## AlTi in P6̄m2, SL with (m, n) = (1, 1)
AM05 results
orientationally averaged unscreened plasma frequency: 4.742 eV
free-carrier plasma energy in the ab plane: 5.205 eV
ħω_p,c: 3.644 eV
direction-averaged resistivity scaling figure of merit (ρ_0λ): 7.579 10⁻¹⁶ Ω m²
ρλ perpendicular to the c-axis: 6.436 10⁻¹⁶ Ω m²
ρλ along the c-axis: 11.76 10⁻¹⁶ Ω m²

## PtCu in P4/nmm, SL with (m, n) = (2, 2)
PBE results
orientationally averaged unscreened plasma frequency: 6.439 eV
free-carrier plasma energy in the ab plane: 7.067 eV
ħω_p,c: 4.951 eV
direction-averaged resistivity scaling figure of merit (ρ_0λ): 7.753 10⁻¹⁶ Ω m²
ρλ perpendicular to the c-axis: 6.381 10⁻¹⁶ Ω m²
ρλ along the c-axis: 13.60 10⁻¹⁶ Ω m²

## Pd in Fm-3m
PBE results
orientationally averaged unscreened plasma frequency: 7.428 eV
direction-averaged resistivity scaling figure of merit (ρ_0λ): 4.146 10⁻¹⁶ Ω m²
measured: plasma energy 5.46 eV (Drude fit by eye to infrared optical constants)

## face-centered cubic Ir
PBE results
orientationally averaged unscreened plasma frequency: 10.37 eV
direction-averaged resistivity scaling figure of merit (ρ_0λ): 3.747 10⁻¹⁶ Ω m²
measured: Ir (Fm-3m): product of resistivity and mean free path 3.8 10⁻¹⁶ Ω m² (film, 295 K, by Fuchs' model, Fuchs-Sondheimer fit of resistivity against thickness)

## CuRh in R-3m, 1 + 1 superlattice
PBEsol results
orientationally averaged unscreened plasma frequency: 7.030 eV
free-carrier plasma energy in the ab plane: 7.506 eV
ħω_p,c: 5.965 eV
direction-averaged resistivity scaling figure of merit (ρ_0λ): 4.987 10⁻¹⁶ Ω m²
ρλ perpendicular to the c-axis: 4.814 10⁻¹⁶ Ω m²
ρλ along the c-axis: 5.374 10⁻¹⁶ Ω m²

## Pt in Fm3̄m
LDA results
orientationally averaged unscreened plasma frequency: 8.520 eV
direction-averaged resistivity scaling figure of merit (ρ_0λ): 3.547 10⁻¹⁶ Ω m²
measured: plasma energy 6.6 eV (300 K, infrared Drude fit)

## PtAu in P4/nmm, 2 + 2 superlattice
PBE results
orientationally averaged unscreened plasma frequency: 5.512 eV
free-carrier plasma energy in the ab plane: 5.969 eV
ħω_p,c: 4.459 eV
direction-averaged resistivity scaling figure of merit (ρ_0λ): 8.672 10⁻¹⁶ Ω m²
ρλ perpendicular to the c-axis: 7.344 10⁻¹⁶ Ω m²
ρλ along the c-axis: 13.59 10⁻¹⁶ Ω m²